First-principles data

## SrHfTeO6 (space group P312)
derived from HSE06, and from the study of self-trapping (r²SCAN, with the carrier's self-interaction removed), with any spin-orbit correction results
theoretical band gap (including any spin-orbit correction) minus the self-trapped electron level depth: 2.64 eV

## ScNiBa2SbO3 (space group P4/nmm, #129)
r²SCAN+rVV10 results
formation enthalpy: -2.54 eV/atom

## strontium zinc tin silicide Sr2Zn2SnSi (space group Pmmn, #59)
r²SCAN results
net spin moment: 0.00 μ_B/atom

## Sc6Li2Sb3Se6 (space group P-31m, #162)
PBEsol results
ρ_calc: 4.84 g/cm3
energy above the convex hull of competing phases: 51 meV atom⁻¹
Fermi-level density of states: 0.11 per eV per atom

## Ca-Ni-Ga compound CaNi4Ga6 (space group P-6m2, #187), (30-31) facet, no spin
r²SCAN results
surface energy γ: 1.28 J/m^2

## CdI2-type HfS2
r²SCAN+rVV10 results
formation enthalpy: -1.81 eV/atom

## Ga15V47TiBC16(10-1) surface (space group P1, #1)
r²SCAN results
surface energy γ: 2.26 J/m^2

## LuInSe2 (space group R-3m), (0001) surface
r²SCAN+rVV10 results
surface energy γ: 0.23 J/m^2

## Li2WO4 (space group P-1)
r²SCAN results
net spin moment: 0.00 μ_B/atom

## magnesium beryllium nitride MgBe2N2 (space group P-3m1, #164), (11-20) facet, atoms: as cut
band alignment in G0W0 (on r²SCAN's bands) results
quasiparticle ionisation energy (IE) from G_0W_0: 6.61 eV
electron affinity χ at the G_0W_0 level: 0.38 eV

## Pd-Tl compound Pd5Tl3 (space group Cmcm, #63)
r²SCAN results
shear modulus: 31 GPa
modulus of elasticity: 87 GPa

## Lu6Os6Ga16Si (space group Fm-3m)
r²SCAN results
formation enthalpy: -0.50 eV/atom

## Ti-Cr-Tc compound Ti3Cr2Tc2 (space group R-3m, #166)
r²SCAN results
average vacancy-set energy: 2.40 eV

## Al39AsP40(001) surface (space group Cm, #8)
r²SCAN results
surface energy γ: 1.12 J/m^2

## actinium beryllium oxide Ac4Be3O9 (space group P212121, #19)
r²SCAN results
shear modulus: 31 GPa
modulus of elasticity: 81 GPa

## SiSe2(0001) surface (space group P-3m1, #164)
r²SCAN+rVV10 results
VBM depth below vacuum: 5.95 eV

## NbZrSr2Rb4O7N (space group Pc, #7)
an estimate of Ce³⁺'s light (r²SCAN+U ΔSCF and a learned potential's force constants, scaled to measurement) results
estimated Ce³⁺ 5d→4f emission energy: 1.81 eV

## zinc nickel oxide ZnNi4O8 (space group R-3m, #166)
HSE06 results
net spin moment: 0.00 μ_B/atom

## WGeSi (space group P4/nmm), (001) surface
r²SCAN results
surface energy γ: 1.72 J/m^2

## TaLi11RbSb3S16 (space group P-1, #2)
PBEsol results
shear modulus: 9 GPa
modulus of elasticity: 25 GPa

## Ni5Si4 (space group P21/m)
r²SCAN results
net spin moment: 0.00 μ_B/atom

## strontium copper silicide SrCu2Si (space group P63/mmc, #194)
r²SCAN results
formation enthalpy: -0.32 eV/atom

## Cu2SiSe3 (space group Imm2, #44)
HSE06 results
theoretical minimum direct band gap: 0.60 eV
theoretical band gap in the presence of spin-orbit coupling: 0.51 eV

## Al3AsP2 (space group Cc, #9)
r²SCAN+rVV10 results
cell volume per atom: 21.1 Å³ per atom